DFT results

| Formula | Space group | System | Method | Remark | Result | experimental value |
|---|---|---|---|---|---|---|
| CdIn₂SiO₆ | No. 146 | on the lattice of ZnIn2SiO6 | B3LYP | - | theoretical bandgap 3.88 eV | - |
| L12 CrPt₃ | No. 221 | - | PET-OMat-S (machine-learned potential) | - | mean atomic volume 14.9 Å³/atom | volume = 14.52 Å³/atom (diffraction) |
| C15 TiCo₂ | - | +2% biaxial strain in the (110) plane | rSCAN | - | DOS within ~0.2 eV of E_F 1.389 states/eV per atom | - |
| CaYIr₄ | No. 216 | - | mBEEF | - | DOS within ~0.2 eV of E_F 0.882 states/eV per atom | - |
| CsHF₂ | No. 166 | - | DD-RSH-CAM | - | theoretical min. direct gap 12.98 eV | - |
| Al₅AsSb₄ | No. 44 | - | DFT (r2SCAN) | - | electron effective mass m* 0.39 m₀ | - |
| Rb2AcYS4 | P2/m | on the lattice of Rb2AcYSe4 | DFT-PBEsol | - | softest optical mode frequency at q = 0 (negative if unstable) 43.05 1/cm; mean electronic dielectric constant ε_∞ 4.559; static refractive index n(0) averaged over directions 2.135 | - |
| Mg₃Zn₂Se₅ | No. 12 | - | DFT-PBEsol | - | ΔH_f -0.90 eV per atom | - |
| chalcostibite CuSbS2 | Pnma | +3.6% uniaxial strain along [100], other dimensions held | r²SCAN+D3(BJ) | - | theoretical bandgap 0.91 eV | CuSbS2 (Pnma): band gap = 1.5 eV (direct, p-type) |
| Sc₃Zn₂Ga | No. 164 | - | PET-MAD-S 1.6 (machine-learned potential) | without LO-TO splitting | maximum zone-center phonon frequency (no LO-TO splitting) 224 1/cm | - |
| zinc blende SiGe | - | +2.25% uniaxial strain along [110] | DFT (r2SCAN) | - | softest optical mode frequency at q = 0 (negative if unstable) 404.0 1/cm; directionally averaged lattice thermal conductivity κ_L at 300 K 117.7 W m⁻¹ K⁻¹; orientation-averaged phonon thermal conductivity at 300 K for isotopically pure material 178.8 W m⁻¹ K⁻¹ | - |
| NiAsSe | No. 31 | - | SevenNet-0 (machine-learned potential) | - | θ_D from the mean sound velocity 223.2 K | - |
| Li₂CaOTe | No. 123 | on the lattice of Li2CaOSe | hybrid DFT (HSE06) | - | mean nearest-neighbour (NN) spacing 2.266 Å; mean Te-site bond distance (CN = 12) 3.018 Å | - |
| Pb₃SnS₂Se₂ | No. 65 | - | DFT-PBEsol | without LO-TO splitting | maximum zone-center phonon frequency (no LO-TO splitting) 215 1/cm | - |
| ScTaO₄ | No. 36 | - | DFT (r2SCAN) | - | ΔH_f -3.34 eV per atom | - |
| Al₄SnO₈ | No. 12 | - | B3LYP | - | theoretical bandgap 5.80 eV | - |